- La1 Na1 Sr2 Te4 [P2/m]: HSE06 formation enthalpy -1.76 eV atom⁻¹
- Bi1 O2 [C2/c]: DD-r2SCANH computed band gap E_g 2.67 eV [measured: band gap = 2.0 eV (powder)]
- HfAuCu4 [F-43m], at 2 GPa: HSE06 frequency of the lowest Γ-point optical mode (negative values denote imaginary frequencies) 100.9 cm⁻¹
- Mo2 Pb1 Sn3 [Fmm2]: HSE06 formation enthalpy 0.12 eV atom⁻¹
- Al2 Ga2 P3 Sb1 [R3m]: GFN1-xTB (tight binding) volume 23.0 Å³/atom
- Au1 C2 Sn1 Zr4 [P-6m2]: PBEsol formation enthalpy -0.82 eV atom⁻¹
- infinite-layer CaCuO2, -0.75% uniaxial strain along [110]: rMS-RPBEl computed band gap E_g 0.00 eV [measured: unstrained CaCuO2 (P4/mmm): band gap = 1.5 eV]
- B1 Cu2 Pt4 Sc2 [I4/mmm]: PBEsol frequency of the lowest Γ-point optical mode (negative values denote imaginary frequencies) 63.16 cm⁻¹
- NbPt2 [Immm], +1.6% biaxial strain in the (001) plane, other dimensions held: PBEsol DOS within ~0.2 eV of E_F 0.576 states/eV per atom, avg. Fermi velocity v_F 5.930 10⁵ m/s, strain energy per atom 15.41 meV per atom, mean biaxial stress (tension positive) 9.425 GPa
- PdCu4 [I4/m]: PET-OMat-S (machine-learned potential) volume 12.6 Å³/atom [measured: PdCu4 (P42/m): volume = 12.44 Å³/atom (diffraction)]
- Fe1 Ga1 Rh2 [P4/mmm]: HISS volume 13.4 Å³/atom
- Br1 Se2 [C2/m], on the lattice of Se2Cl: HSE06+D3(BJ) computed lowest direct band-gap energy E_dir 1.732 eV
- As4 Sc7 Zr1 [I-42m]: PBEsol DOS within ~0.4 eV of E_F 0.776 states/eV per atom, shear modulus (VRH average) 60.04 GPa, Hill Young's modulus E_H 148.8 GPa, c11 173.8 GPa, c12 41.53 GPa, c13 53.28 GPa
- BaSr3SbBr5 [Imm2]: PBEsol relative permittivity ε_r (electronic contribution, averaged over directions) 4.424, directionally averaged long-wavelength refractive index 2.103
- Al1 Au2 [Cmmm]: optB86b-vdW computed band gap E_g 0.00 eV [measured: Al1 Au2 (phase not stated): band gap = 0 eV (metallic, no gap)]
- Cu2 Ga1 In1 Se4 [I-4], +2% uniaxial strain along [110], other dimensions held: r²SCAN frequency of the lowest Γ-point optical mode (negative values denote imaginary frequencies) 60.65 cm⁻¹
- N1 O2 [P-1], at 8 GPa: rVV10 (remark: without LO-TO splitting) highest Γ-point phonon frequency 1677 cm⁻¹ [measured: N1 O2 (Im-3) at ambient pressure: highest zone-centre phonon = 1724 cm⁻¹ (Raman)]
- Pd5 Ta1 [P2/m]: LDA (VWN) DOS within ~0.4 eV of E_F 0.543 states/eV per atom
- Ag2 Cl6 Na1 Sc1 [R-3], -2% uniaxial strain along [1-100]: r²SCAN c 17.84 Å, calculated density 3.463 g/cc, mean nearest-neighbour distance 2.545 Å, minimum distance from Sc to its nearest neighbors 2.493 Å, longest Sc bond length in the first coordination shell 2.499 Å, average transverse strain 0.705 %
- Ag2 Ni1 O2 [R-3m]: r²SCAN (remark: without LO-TO splitting) highest Γ-point phonon frequency 469 cm⁻¹
- Ge2 Hf1 Pt4 Y1 [P-6m2]: PBEsol bulk modulus B 173 GPa
- HgZn4S4Te [R3m]: HSE06 computed lowest direct band-gap energy E_dir 0.801 eV, hole effective mass (harmonic mean over directions) 0.313 m_e
- Au2 Cu1 Fr1 Se2 [C2/m], -2% uniaxial strain along [010]: DSH computed band gap E_g 3.03 eV
- Ca6 Cd3 Ga1 In1 Mg1 [I4mm]: LDA DOS within ~0.4 eV of E_F 0.596 states/eV per atom
- Mg1 S1 Se1 Te1 Zn2 [Cm]: OFR2 volume 24.1 Å³/atom
- Ba1 O6 Ta2 [P-31m]: LDA Θ_D (elastic) 320.1 K
- Li2PbGeSe4 [I-42m]: HSE06 computed lowest direct band-gap energy E_dir 2.456 eV
- Cu1 S4 V2 [Imm2], at 5 GPa: HSEsol computed band gap E_g 0.00 eV [measured: Cu1 S4 V2 (spinel, Fd-3m) at ambient pressure: band gap = 0 eV (a metal, no gap)]
- PtB [Pnma], on the lattice of NiB: WC DOS within ~0.2 eV of E_F 0.241 states/eV per atom
- ordered AlP0.8As0.2 [I-4m2]: PET-OMAD-S (machine-learned potential) shear modulus (VRH average) 41.32 GPa, Hill Young's modulus E_H 105.7 GPa, c11 143.5 GPa, c12 34.82 GPa, c13 61.06 GPa, c33 116.3 GPa
- As1 P3 Pd2 Rb4 [Pm]: r²SCAN volume 29.5 Å³/atom
- Cl2 Hf1 I4 Rb2 [C2/m], +1% uniaxial strain along [100]: PBEsol (remark: without LO-TO splitting) highest Γ-point phonon frequency 289 cm⁻¹